First-principles data

We ran r2SCAN on NaCl-type gallium monoarsenide and found that its V/N is 18.9 Å³ per atom. When GaAs (F-43m) is measured, the volume is 22.59 Å³/atom (diffraction).

When Ru2ScP2 (I4/mmm) is calculated with r2SCAN-L, the formation energy is -0.91 eV atom⁻¹.